Computed values

ordered In<sub>0.5</sub>Ga<sub>0.5</sub>Te (space group R3m, No. 160) was studied in PBEsol+D3(BJ), where its average volume per atom equals 30.2 Å3/atom.
Within PBE+U, PbMn<sub>3</sub>SnO<sub>9</sub> (space group Cc, No. 9) is found to have an average volume per atom of 13.7 Å3/atom.
GaAl<sub>2</sub>P<sub>3</sub> (space group C222, No. 21) (ε<sub>biax</sub> = -2% in the (010) plane) was studied in PBEsol, where its average volume per atom equals 19.9 Å3/atom.
TiHfCSi (space group R3m, No. 160) was studied in PBEsol, where its average volume per atom equals 14.0 Å3/atom.
ordered Si<sub>0.75</sub>Ge<sub>0.25</sub>O<sub>2</sub> (space group Immm, No. 71) was studied in PBE, where its average volume per atom equals 8.5 Å3/atom.
Within PBEsol, Co<sub>3</sub>Fe (space group Pm-3m, No. 221) is found to have an average volume per atom of 10.6 Å3/atom.
GeZn<sub>2</sub>PSb (space group P4mm, No. 99) (at a pressure of 1.5 GPa) was studied in PBE, where its average volume per atom equals 21.8 Å3/atom.
ordered Hf<sub>0.5</sub>Ti<sub>0.5</sub>O (space group P-6, No. 174) was studied in SevenNet-l3i5 (machine-learned potential), where its average volume per atom equals 11.2 Å3/atom.
Zr<sub>2</sub>CN (space group R-3m, No. 166) was studied in PBEsol, where its average volume per atom equals 12.3 Å3/atom.
rubidium hexaiodostannate (Rb<sub>2</sub>SnI<sub>6</sub>) (space group Fm-3m, No. 225) was studied in PBE, where its average volume per atom equals 46.5 Å3/atom. Measurements on it find a volume of 43.36 Å³/atom (diffraction).
Within PBEsol, CrNiAs (space group P-62m, No. 189) (ε<sub>biax</sub> = -3.6% in the (0001) plane) is found to have an average volume per atom of 12.3 Å3/atom. Experiment gives unstrained CrNiAs (P-62m) a volume of 13.09 Å³/atom (diffraction).
Within PET-MAD-S 1.6 (machine-learned potential), beta-silicon nitride (at a pressure of 8 GPa) is found to have an average volume per atom of 10.1 Å3/atom. Experimentally, Si3N4 (P63/m) at ambient pressure has a volume of 10.39 Å³/atom (200 K, diffraction).
Within PBEsol, Nb<sub>2</sub>WMo<sub>2</sub> (space group R-3m, No. 166) (ε<sub>biax</sub> = -3% in the (0001) plane) is found to have an average volume per atom of 15.8 Å3/atom.
Hg4Te3Se (space group P-43m) (+1.6% uniaxial strain along [110]) was studied in Stillinger-Weber (force field), where its average volume per atom equals 32.4 Å3/atom.
Within PBEsol, Li<sub>2</sub>TaNbO<sub>6</sub> (space group R-3, No. 148) (ε<sub>biax</sub> = +0.8% in the (0001) plane) is found to have an average volume per atom of 10.7 Å3/atom.
Within PBE, AgCuAuSn (space group F-43m, No. 216) is found to have an average volume per atom of 18.2 Å3/atom.
Within PET-OMAD-S (machine-learned potential), ScHfMo<sub>2</sub>Ga<sub>2</sub> (space group Amm2, No. 38) (+3% uniaxial strain parallel to [010]) is found to have an average volume per atom of 17.3 Å3/atom.
Ga3P2As (space group F222) was studied in GFN1-xTB (tight binding), where its average volume per atom equals 23.0 Å3/atom.
bcc titanium (at a pressure of 2 GPa) was studied in PBE, where its average volume per atom equals 16.9 Å3/atom. Experiment gives Ti (Im-3m) at ambient pressure a volume of 17.68 Å³/atom (298 K, diffraction).
B-gadolinia (ε<sub>biax</sub> = -3.6% in the (001) plane) was studied in rigid-ion Morse (force field), where its average volume per atom equals 14.0 Å3/atom. As measured, unstrained Gd2O3 (Ia-3) has a volume of 15.70 Å³/atom (diffraction).
HfZrCN (space group P4/mmm, No. 123) was studied in r2SCAN, where its average volume per atom equals 12.3 Å3/atom.
TaWN2 (space group P3m1) (+0.8% biaxial strain in the (0001) plane) was studied in PBEsol, where its average volume per atom equals 12.4 Å3/atom.
Within PET-OMAD-S (machine-learned potential), YHg (space group Pm-3m, No. 221) is found to have an average volume per atom of 24.6 Å3/atom. In experiments on it, the volume is 24.96 Å³/atom (diffraction).
SrPbCuO<sub>3</sub> (space group Imm2, No. 44) (at a pressure of 5 GPa) was studied in PBE+D3, where its average volume per atom equals 14.5 Å3/atom.